Calculated properties

* Ni: DFT (LDA) density of states within about 0.2 eV of the Fermi energy 1.594 states/eV per atom, average Fermi velocity 3.005 10⁵ m/s, spin polarization near the Fermi level -79.77 %, maximum local spin moment 0.638 Bohr magnetons; vs measured: ordered moment 0.6 μB (for Ni, reduced to saturation at 0 K)
* SrMgScCd(110) surface in No. 99, 7.8 Å film: DFT (LDA) mean distance to the closest neighbouring atom 3.007 Å, distance between the top and bottom atomic planes of the slab 6.074 Å, smallest interatomic separation 2.822 Å
* SrMgF4 in P4/mmm: DFT-PBEsol average volume per atom 12.9 Å3/atom; vs measured: SrMgF4 (P21): volume 13.31 Å³/atom (298 K, diffraction)
* HfNbC2(11-20) surface in No. 166, 9.7 Å film: DFT-PBE surface energy γ 3.32 J m⁻²
* CoCuGe2 in No. 31: PET-OMat-S (machine-learned potential) G_Hill 39.46 GPa, Young's modulus E in the Hill approximation 106.8 GPa
* TiSn2SiO8 in P3m1: DFT-PBE (remark: doubtful: it includes the strain energy of another functional's geometry) E_f -1.88 eV per atom
* CoNiCu(110) surface in No. 107, 7.0 Å film: DFT-PBEsol calculated bandgap energy 0.00 eV
* LiPd2Sn in No. 225, cobalt incorporated on the palladium sublattice, 1 in 16: DFT-r2SCAN a 6.284 Å, average distance from the dopant site to its 8 nearest neighbors 2.680 Å, change in average atomic volume -0.545 %
* MgAs2O6 in No. 12: DFT (LDA) hole conductivity effective mass (directional harmonic mean) 2.982 m₀
* Au3AgIn(11-20) surface in No. 156, 9.2 Å film: DFT-r2SCAN workfunction 4.63 eV
* AlN(10-10) surface, 16.2 Å film: revTPSS valence band maximum below the vacuum level 5.66 eV; vs measured: AlN (P63mc): ionisation energy 9.5 eV (air-exposed epitaxial film, unchanged after sputter and anneal, synchrotron ARUPS)
* MgSnN2 in P-6m2: DFT-PBE (remark: doubtful) density of states within about 0.2 eV of the Fermi energy 0.047 states/eV per atom
* TiO2(B), (100) facet, 11.5 Å film: DFT-HSE06 calculated lowest direct bandgap 4.680 eV; vs measured: bulk TiO2 (anatase, I41/amd): smallest direct gap 3.5 eV
* Ba3SrSn4O8 in P1: HSE06@PBE calculated bandgap energy 2.26 eV
* InTe in No. 160, ultrathin sheet, 1 layer: DFT-PBE (remark: doubtful: it includes the strain energy of another functional's geometry) cleavage energy Ecl -0.04 J m⁻²
* Sn3Se4S2 in P-1: r²SCAN+D3(BJ) calculated bandgap energy 1.12 eV
* C11b WSi2(001) surface, 3.9 Å film: DFT-PBE density of states within about 0.2 eV of the Fermi energy 1.087 states/eV per atom
* hexagonal CdTe: HSE03 calculated width of the largest electronic gap close to EF 1.428 eV, calculated energy gap between occupied and unoccupied states 1.428 eV; vs measured: CdTe (P63mc): band gap 1.47 eV (film, UV-Vis absorption)
* Rb4B4Se5S7 in No. 1: DFT-r2SCAN hole conductivity effective mass (directional harmonic mean) 1.322 m₀, ΔH_mix relative to RbBSe3 (P21/c) and RbBS3 (P21/c) -6.110 meV/atom
* HfW2TiO8 in No. 65, nitrogen incorporated on the oxygen sublattice (next to 1 Hf and 2 W), 1 in 16: DFT-r2SCAN energy of substitution 3.05 eV
* δ′-NbN(10-10) surface, 10.2 Å film: DFT (LDA) surface energy γ 2.79 J m⁻²
* Bi3SbTe6 in No. 6, ultrathin sheet, 1 layer: HSE06@PBE calculated lowest direct bandgap 1.521 eV
* La2Al2I in No. 194, neutral lanthanum vacancy defect, 40-atom cell: r²SCAN+D3(BJ)-ATM density of states within about 0.4 eV of the Fermi energy 0.446 states/eV per atom
* Pd, neutral carbon interstitial, 27-atom cell, from the pure elements: PET-MAD-S 1.6 (machine-learned potential) E_form 0.58 eV